First-principles data

At the G0W0 from r2SCAN level, FeSi-type OsSi (geometry optimized with r2SCAN) shows a theoretical band gap of 0.9 eV. As measured, it has a band gap of 0.34 eV (direct). At the hybrid DFT (HSE06) level, CsBi4Te6 (space group C2/m) shows a theoretical band gap of 0.8 eV. Experiment gives CsBi4Te6 (C2/m) a band gap of 0.1 eV (powder, 295 K, infrared diffuse reflectance). According to optB88-vdW, hexagonal perovskite Nb4Ba5O15 has a theoretical band gap of 2.7 eV. In the lab, it shows a band gap of 3.59 eV (powder, UV-vis diffuse reflectance). According to r2SCAN0, witherite (BaCO3) (space group Pnma, no. 62) has a theoretical band gap of 7.4 eV. At the RPBE level, hemimorphite (Zn4Si2O7(OH)2·H2O) shows a theoretical band gap of 3.2 eV. At the HSEsol level, antifluorite K2Se (space group Fm-3m, no. 225) shows a theoretical band gap of 3.0 eV. At the r2SCAN0 level, SnCoCu2S4 (space group I-42m, no. 121) (geometry optimized with r2SCAN) shows a theoretical band gap of 2.4 eV. According to B3LYP, tetragonal InTlTe2 (geometry optimized at the r²SCAN+rVV10 level) has a theoretical band gap of 1.3 eV. In the lab, it shows a band gap of 0.86 eV (indirect). According to hybrid DFT (HSE06), Mn3O4 (space group I4_1/amd, no. 141) (at the r2SCAN+U geometry) has a theoretical band gap of 2.8 eV. According to PBE0, FeSO4 (space group Pnma, no. 62) has a theoretical band gap of 4.9 eV. According to DD-r2SCANH, rocksalt SnTe (geometry optimized with r2SCAN) (remark: without spin–orbit coupling, which may invert its bands) has a theoretical band gap of 0.2 eV. Measurements on it find a band gap of 0.2 eV. According to r2SCAN+D4, rocksalt GdAs has a theoretical band gap of 0.0 eV. At the B3LYP level, CsSCN (space group Pnma, no. 62) (remark: it relaxed far from the starting structure) shows a theoretical band gap of 5.3 eV. At the HSE06+D3 level, CaC2 (space group I4/mmm, no. 139) shows a theoretical band gap of 2.5 eV. According to an optimally tuned hybrid, CdTmCsTe3 (space group Cmcm, no. 63) (geometry optimized at the r²SCAN+rVV10 level) (remark: 4f levels left out) has a theoretical band gap of 2.8 eV. Experimentally, CdTmCsTe3 (Cmcm) has a band gap of 2.01 eV (orthorhombic). At the hybrid DFT (HSE06) level, Ca12Al14O33 (space group I-4) shows a theoretical band gap of 3.2 eV. Experimentally, Ca12Al14O33 (I-43d) has an optical gap of 5.0 eV (approximate value, undoped insulating). At the r2SCAN0 level, pyrite-type SiAs2 (space group Pa-3) shows a theoretical band gap of 0.0 eV. At the CAM-B3LYP level, InNd4SbS9 (space group P4_32_12, no. 96) (geometry optimized with r2SCAN) (remark: 4f levels left out) shows a theoretical band gap of 5.9 eV. In the lab, InNd4SbS9 (tetragonal) shows a band gap of 2.12 eV. At the hybrid DFT (HSE06) level, rutile SnO2 (geometry optimized with r2SCAN) shows a theoretical band gap of 2.8 eV. Measurements on it find a band gap of 3.6 eV (tetragonal). At the DFT (r2SCAN) level, A-type Pr2O3 (space group P-3m1) (remark: 4f levels left out) shows a theoretical band gap of 4.2 eV. In the lab, it shows a band gap of 3.8 eV (hexagonal). According to r2SCAN with its own U and V, marcasite FeTe2 (space group Pnnm, no. 58) (geometry optimized with r2SCAN) has a theoretical band gap of 0.6 eV. Experimentally, it has a band gap of 0.35 eV (electrical transport). According to DFT (r2SCAN), Li2WO6Te (space group P2_1/c, no. 14) has a theoretical band gap of 4.0 eV. At the G0W0 from r2SCAN, plus r2SCAN's shift by spin-orbit coupling level, zinc-blende InP (space group F-43m) (on the r2SCAN+rVV10 structure) shows a theoretical band gap of 1.4 eV. As measured, it has a band gap of 1.35 eV (sphalerite, at Γ). According to r2SCAN+D4, argyrodite Ag8GeS6 has a theoretical band gap of 0.9 eV. In the lab, Ag8GeS6 (Pna21) shows a band gap of 1.4 eV (single crystal).